Calculated properties

PBE run on aluminum arsenide, (110) facet, film thickness 10.1 Å finished: surface energy = 0.72 J/m²
LDA run on CuBi2 in #140, (101) facet, film thickness 6.6 Å (remark: doubtful) finished: density of states within about 0.2 eV of the Fermi level = 0.346 states/eV per atom
PBE+D3 run on ordered Cs0.5Rb0.5O in #44 (remark: doubtful: it includes the strain energy of another functional's geometry) finished: formation energy = -1.08 eV per atom
PBEsol run on Mg3SSe2 in #119, (100) facet, film thickness 8.3 Å finished: mean distance to the nearest neighbour = 2.461 Å, distance between the film's outermost nuclei = 6.573 Å, shortest distance between two atoms = 2.383 Å
PBEsol run on Th2Ni17 in P63/mmc, neutral Ni-on-Th antisite (18-fold site), 38-atom cell finished: density of states within about 0.4 eV of the Fermi level = 1.499 states/eV per atom, spin polarisation near the Fermi level = -43.01 %, net spin moment of the cell = 13.55 μB, largest spin moment on one atom = 0.598 μB
PBEsol run on Ta2Nb2C3 in R3m, (11-20) surface, 6.2 Å film finished: density of states within about 0.2 eV of the Fermi level = 0.710 states/eV per atom
optB88-vdW run on ordered Al4.5In1.5S7 in #6 finished: density of states within about 0.4 eV of the Fermi level = 0.157 states/eV per atom
PBE run on Ca2SiCO6 in #155, Na incorporated on the Ca sublattice, 25% Na substitution finished: net spin moment of the cell = 1 μB, largest spin moment on one atom = 0.174 μB
PBEsol run on ordered Sn0.5Si0.375Ge0.125O2 in #71 finished: hole mass (harmonic mean over directions) = 1.319 m_e, shear modulus (Hill average) = 121.8 GPa, Young's modulus (Hill average) = 311.2 GPa, highest zone-centre vibration of the computed cell = 815.4 cm⁻¹, energy of mixing from SnGeO4 and SnSiO4 in the Cmmm structure = 2.738 meV/atom
PBE+D3(BJ) run on WMoS2Se2 in P-6m2, neutral Mo vacancy, 24-atom cell finished: mean outward shift of the defect site's first shell of neighbours = -0.090 Å, largest shift of a host atom = 0.091 Å
LDA run on CrB4 in Pnnm, (010) surface, 5.4 Å film finished: density of states within about 0.2 eV of the Fermi level = 0.364 states/eV per atom
PBEsol run on lead(II) selenide, slab model of the (110) surface, ≈15 Å thick, Pb → Cd substitution at the outermost Pb sites (remark: doubtful: the gap is so narrow that the bands may be crossed or inverted) finished: calculated band gap = 0.13 eV
PBE run on NiFe in #187, (11-20) facet, film thickness 8.8 Å finished: work function = 4.26 eV
r²SCAN run on ordered Na0.5Li0.5NbO3 in #146 finished: calculated band gap = 4.51 eV
rSCAN run on ordered Ga0.2Al0.8As in #44, (100) facet, film thickness 8.0 Å finished: ionization energy = 5.62 eV
PBE run on 2H-gallium(III) phosphide, (10-10) facet, film thickness 13.2 Å finished: calculated band gap = 1.32 eV; vs measured: GaP (P63mc): band gap 2.19 eV (nanostructure, film, 10 K, photoluminescence excitation)